Task: estimate the HSE06+D3 result for CaOCl (C2/m).
Answer: lattice constant a 6.234 Å, lattice constant b 4.367 Å, lattice constant c 8.781 Å, density 2.549 g/cm³, mean distance to the nearest neighbour 2.194 Å and β of the conventional cell 94.00 °

Task: estimate the DFT (r2SCAN) result for the point defect P(Zn) in perovskite ZnGeO3 (Pnma) (site fraction 1/8).
Answer: lattice constant a 5.187 Å, lattice constant b 7.360 Å, lattice constant c 5.021 Å, mean distance from the doped site to its 4 nearest neighbours 1.938 Å and change in volume per atom 3.389 %

Q: What does DFT (r2SCAN) give for In4AlP2Sb3 (P1)?
A: The lattice constant a is 4.370 Å, the lattice constant b is 6.201 Å and the lattice constant c is 11.64 Å.

Q: What does DFT (PBEsol) give for geikielite (MgTiO3)?
A: The lattice constant a is 5.050 Å and the lattice constant c is 13.86 Å.
Experiment gives it a = 5.052, c = 13.893 Å (ilmenite, 298 K).

Q: What does DFT (r2SCAN) give for the point defect Ge(Si) in Sc2Rh5B2Si (P4/mbm) (site fraction 1/4)?
A: The lattice constant a is 9.111 Å, the lattice constant c is 3.117 Å, the mean distance from the doped site to its 8 nearest neighbours is 2.602 Å and the change in volume per atom is 0.522 %.

Q: What does DFT (r2SCAN) give for ordered V3W0.5Mo0.5 (Amm2)?
A: The lattice constant a is 4.301 Å, the lattice constant b is 6.055 Å and the lattice constant c is 8.502 Å.

Q: What does DFT (r2SCAN) give for WMoC (P-3m1)?
A: The lattice constant a is 3.051 Å, the lattice constant c is 9.305 Å, the density is 12.92 g/cm³, the mean distance to the nearest neighbour is 2.113 Å and the shortest distance between two atoms is 2.108 Å.

Q: What does DFT (r2SCAN) give for Tl2HgSiSe4 (I-42m)?
A: The lattice constant a is 8.080 Å, the lattice constant c is 6.791 Å, the density is 7.140 g/cm³, the mean distance to the nearest neighbour is 2.612 Å and the shortest distance between two atoms is 2.301 Å.
When it is measured, a = 8.003, c = 6.688 Å and the density is 7.39 g/cm³ (tetragonal, X-ray density).

Task: estimate the r2SCAN+rVV10 result for AgNCO (Cmcm) (remark: doubtful).
Answer: lattice constant a 3.563 Å
As measured, it has a = 3.88, b = 10.752, c = 5.804 Å (crystal structure redetermination, on the paper's own axes).

Task: estimate the DFT (r2SCAN) result for Zn substituting for Li in LiTaF6 (R-3) (1 in 4).
Answer: lattice constant a 5.110 Å, lattice constant c 13.80 Å, mean distance from the doped site to its 6 nearest neighbours 2.017 Å and change in volume per atom 0.795 %

Task: estimate the r2SCAN+rVV10 result for PtPd3Se8 (C2/m).
Answer: lattice constant a 9.909 Å, lattice constant b 7.493 Å and lattice constant c 8.166 Å

Task: estimate the r2SCAN+D3(BJ) result for CrSiTe3 (R-3).
Answer: lattice constant a 6.795 Å, lattice constant c 20.78 Å, density 5.551 g/cm³, mean distance to the nearest neighbour 2.520 Å and mean spacing of the layers 6.926 Å
In the lab, it shows a = 6.758 Å (hexagonal) and a density of 5.621 g/cm³ (hexagonal, calculated from X-ray cell).